formula; symmetry; case; method; remark; result; experimental value
Sb2TaMoO8; I-4, #82; -; AM05; -; "density of states within about 0.4 eV of the Fermi energy 0.215 states/eV per atom; largest local spin magnetic moment μ_spin 0.667 μB"; -
2H-SiC; -; +1.5% biaxial strain in the (0001) plane; DFT-r2SCAN; without LO-TO splitting; ω_max(Γ) 834 cm⁻¹; unstrained SiC (3C (zinc blende), F-43m): highest zone-centre phonon 797.5 cm⁻¹ (292 K, FTIR reflectance)
CdS; P63mc, #186; at 1 GPa; DFT-PBE; -; "unit-cell parameter a 4.175 Å; length of lattice vector c 13.62 Å; mass per unit volume 4.669 g/cm³; ⟨dNN⟩ 2.555 Å; minimum first-shell coordination distance d_min of S 2.554 Å; first-shell S bond distance (max.) 2.558 Å"; CdS (hexagonal, P63mc) at ambient pressure: density 4.8 g/cm³
Sn2NbS6; P-3m1, #164; -; LDA (VWN); -; density of states within about 0.2 eV of the Fermi energy 0.274 states/eV per atom; -
wurtzite AlN; -; -1% biaxial strain in the (0001) plane; MACE-MPA-0 (machine-learned potential); -; atomic volume 10.5 Å^3/atom; unstrained AlN (P63mc): volume 10.43 Å³/atom (diffraction)
TaBiCd2O6; R-3, #148; -3% biaxial strain in the (0001) plane, other dimensions held; DFT-PBE; -; "⟨dNN⟩ 2.055 Å; minimum first-shell coordination distance d_min of Bi 2.316 Å; first-shell Bi bond distance (max.) 2.316 Å"; -
CsCl-type SnSb; Pm-3m; -; SCAN; -; atomic volume 26.9 Å^3/atom; SnSb (Fm-3m): volume 28.79 Å³/atom (diffraction)
AuLiSe2; C2/c, #15; -; DFT-PBE; -; atomic volume 21.7 Å^3/atom; -
Ni3Ta; Pmmn, #59; -3.6% uniaxial strain along [001]; EAM (force field); -; "energy relative to the unstrained structure 10.70 meV/atom; applied uniaxial stress (σ > 0 for tension) -8.229 GPa"; -
NiO; R-3m; +1% biaxial strain in the (11-20) plane; DFT-PBEsol; -; atomic volume 8.8 Å^3/atom; unstrained NiO (Fm-3m): volume 9.11 Å³/atom (diffraction)
Zr2FeRbO6; Amm2, #38; -; DFT-HSE06; not the ground state; computed electronic band gap 2.87 eV; -
ZnCoTe2; R3m, #160; -; DFT-PBE; -; "density of states within about 0.2 eV of the Fermi energy 0.498 states/eV per atom; average vF 3.724 10⁵ m/s; spin polarization near the Fermi level -7.77 %; largest local spin magnetic moment μ_spin 1.725 μB"; -
WS2; -; free-standing 2D crystal; HSE06@PBE; -; computed smallest valence-to-conduction band gap at the same k-point 2.559 eV; -
Zn4TeSe3; R3m, #160; -; DFT-PBEsol; -; atomic volume 23.7 Å^3/atom; -
Ta2O5; Pbam, #55; -; DFT-PBE; -; computed smallest valence-to-conduction band gap at the same k-point 2.949 eV; Ta2O5 (Amm2): band gap 4.0 eV (powder, diffuse reflectance)
GaScY6N8; C2/m, #12; -; DFT-PBEsol; doubtful: it includes the strain energy of another functional's geometry; ΔHf -1.67 eV atom⁻¹; -